Q: What does PBEsol give for ordered BaZr0.5Ti0.5O3 (P4/mmm) (at 8 GPa)?
A: The directionally averaged hole effective mass (harmonic mean) is 1.192 m_0.

Q: What does LDA give for AsTaF8 (Cmmm) (at 1.5 GPa)?
A: The calculated band-gap energy is 2.56 eV.

Task: estimate the r²SCAN result for NiTiO3 (nickel titanate) (R3c) (-2% biaxial strain in the (0001) plane).
Answer: volume 9.8 A^3/atom
Measurements on unstrained NiTiO3 (R-3) find a volume of 10.11 Å³/atom (diffraction).

Q: What does rigid-ion Morse (force field) give for TiSiO4 (titanium orthosilicate) (Ima2) (remark: without LO-TO splitting)?
A: The highest-frequency Γ mode without LO–TO splitting is 1017 1/cm.

Task: estimate the r²SCAN result for CaNi2V2O8 (R-3).
Answer: largest atomic spin magnetic moment 1.640 μ_B

Q: What does MACE-MPA-0 (machine-learned potential) give for NiSi (nickel monosilicide) (Pmmn) (-1.2% uniaxial strain along [010]) (remark: doubtful: it relaxed to a cell whose proportions differ from the given one's by over 8%)?
A: The strain energy is 0.499 meV atom⁻¹ and the applied uniaxial stress (σ > 0 for tension) is -1.138 GPa.

Q: What does LDA give for Cu2TlSe2 (I4/mmm)?
A: The volume is 19.3 A^3/atom.

Q: What does r²SCAN give for Ba2SrTi3O9 (Cmmm)?
A: The formation energy per atom is -3.46 eV atom⁻¹.

Task: estimate the r²SCAN result for AlZr2NbO8 (I-4) (-3% uniaxial strain along [001]).
Answer: unit cell dimension a 4.980 Å, c 10.13 Å, density ρ 5.688 g/cm^3, mean distance to the closest neighbouring atom 1.894 Å, smallest first-neighbour distance of zirconium 2.116 Å and d_max from Zr to its first coordination shell 2.282 Å

Task: estimate the PBEsol result for AuCu3Sn4 (P2/m) (-1.5% uniaxial strain along [100]) (remark: doubtful: the k-mesh, or the interpolation on it, may be too coarse).
Answer: DOS within ~0.2 eV of EF 0.314 states/eV per atom

Q: What does AM05 give for NbZrSi2O8 (I-4m2) (remark: doubtful)?
A: The DOS within ~0.4 eV of EF is 0.247 states/eV per atom.

Q: What does PET-OMAD-S (machine-learned potential) give for PNbAs2I2 (Imm2)?
A: The Hill-averaged shear modulus GH is 14.62 GPa and the E_VRH is 35.37 GPa.